Calculated properties

Formula, Space group, Case, Functional, Remark, Highest zone-center phonon [cm-1], experiment
TiSnTe, P3m1, -, PBE, without LO-TO splitting, 273, -
Ga₄Te₃S, P3m1, -1% (0001) biaxial strain, PET-OMat-S+D3(BJ) (machine-learned potential), without LO-TO splitting, 292, -
ilmenite-type LiTaO₃, R-3, -, PBEsol, without LO-TO splitting, 777, -
Fe6PtNi, P-6m2, -, MACE-MPA-0 (machine-learned potential), without LO-TO splitting, 221, -
ZnSe, -, -, r2SCAN, without LO-TO splitting, 205, "highest zone-centre phonon 205 cm⁻¹ (zinc blende, powder, 300 K, Raman scattering)"
In₆PAs₅, P3m1, -1.2% (0001) biaxial strain, PBEsol, without LO-TO splitting, 311, -
LaScAl₂O₆, R32, -, MACE-MPA-0 (machine-learned potential), without LO-TO splitting, 737, -
ScGaAl₂O₆, R3, -, CHGNet 0.3.0 (machine-learned potential), without LO-TO splitting, 657, -
hexagonal NiSe, P63/mmc, at 7.5 GPa, r2SCAN, without LO-TO splitting, 246, -
TiMo₃Se₈, P-6m2, -, GFN1-xTB (tight binding), doubtful: it relaxed to a cell whose proportions differ from the given one's by over 8%; without LO-TO splitting, 288, -
cubic perovskite KMgF3, Pm-3m, -, PBE, without LO-TO splitting, 425, "highest zone-centre phonon 457 cm⁻¹ (at room temperature, by far-infrared reflectivity, on a single crystal)"
Au3Pd5Sn8, Pm, -, MACE-MPA-0 (machine-learned potential), without LO-TO splitting, 193, -
B2 ScRu, Pm-3m, at 16 GPa, MACE-MPA-0 (machine-learned potential), without LO-TO splitting, 199, -
Co₅Pt₂Cu, P3m1, -, EAM (force field), without LO-TO splitting, 311, -
NbWO₅, I4mm, -, MACE-MPA-0 (machine-learned potential), without LO-TO splitting, 848, -
VH, Fm-3m, on the lattice of CoH, PBE, without LO-TO splitting, 1335, -
BaTiIr6Si4, P6/mmm, -, MACE-MPA-0 (machine-learned potential), without LO-TO splitting, 469, -
GaAl2, P-3m1, -2.4% biaxial strain in the (0001) plane, PBEsol, "doubtful: the k-mesh, or the interpolation on it, may be too coarse; without LO-TO splitting", 247, -
CuAuAg₆In₄, Cm, -, PET-OMat-S (machine-learned potential), without LO-TO splitting, 153, -
ε-FeSi, P2₁3, under 4 GPa, PBE, without LO-TO splitting, 478, "FeSi (cubic B20, P213) at ambient pressure: highest zone-centre phonon 454 cm⁻¹ (single crystal, 4 K, far-infrared reflectivity)"
HfTiVN₃, P3m1, -, PET-OMAD-S (machine-learned potential), without LO-TO splitting, 601, -
Sr₂NF, R-3m, -, PBE, without LO-TO splitting, 414, -
cubic SrHfO₃, -, under 8 GPa, rSCAN, without LO-TO splitting, 659, -
InGaSe₂, -, two-dimensional (2D) nanosheet, PBE, without LO-TO splitting, 261, -
rocksalt HfC, Fm-3m, -1.5% (110) biaxial strain, PBE, without LO-TO splitting, 479, -
Sc₃AlN₄, Cmmm, +1% [001] uniaxial strain, PBEsol, without LO-TO splitting, 688, -
InGaP₂, P3m1, +1.8% shear deformation between [1-100] and [11-20], GFN1-xTB (tight binding), without LO-TO splitting, 341, "unstrained InGaP2 (alloy, F-43m): highest zone-centre phonon 372 cm⁻¹ (infrared transmission)"
zincblende TaC, -, -, PBE, without LO-TO splitting, 630, -
TaSiC₂, R3m, -, PET-MAD-S 1.6 (machine-learned potential), without LO-TO splitting, 785, -
WRe₂, Fmmm, -, r2SCAN, without LO-TO splitting, 194, -
SnPtS₂Se₂, P2/m, -, MACE-MPA-0+D3(BJ) (machine-learned potential), without LO-TO splitting, 300, -
TiSnS4, I-4, +3% uniaxial strain along [001], LDA, without LO-TO splitting, 426, -